PbGe$_9$ in I$\bar{4}$m2, biaxially strained by +1% in the (100) plane / SCAN / near-Fermi-level density of states (DOS, window half-width ≈ 0.2 eV): 0.081 states/eV per atom
HfMnC in P$\bar{6}$2m, biaxially strained by -0.8% in the (0001) plane / PBEsol / near-Fermi-level density of states (DOS, window half-width ≈ 0.2 eV): 0.558 states/eV per atom / total energy per atom referenced to zero strain: 2.721 meV/atom / average of the two in-plane principal stresses (tension taken as positive): -4.781 GPa
MnGa4 in Im-3m, +4.5% shear strain between [110] and [001] / PBEsol (remark: not the ground state) / near-Fermi-level density of states (DOS, window half-width ≈ 0.2 eV): 0.443 states/eV per atom / spin polarisation near the Fermi level: 45.55 % / largest on-site spin moment: 0.588 Bohr magnetons / total energy per atom referenced to zero strain: 8.040 meV/atom / σ$_{shear}$: 3.387 GPa [measured: MnGa4 (Im-3m): ordered moment 0.8 μB (for Mn, at 1.5 K, by neutron powder diffraction, on a polycrystal)]
RuNi$_2$Al$_3$ in P$\bar{3}$m1, biaxially strained by +1.5% in the (11$\bar{2}$0) plane, cell otherwise fixed / HSE06 / near-Fermi-level density of states (DOS, window half-width ≈ 0.2 eV): 0.357 states/eV per atom / total energy per atom referenced to zero strain: 7.250 meV/atom / average of the two in-plane principal stresses (tension taken as positive): 6.006 GPa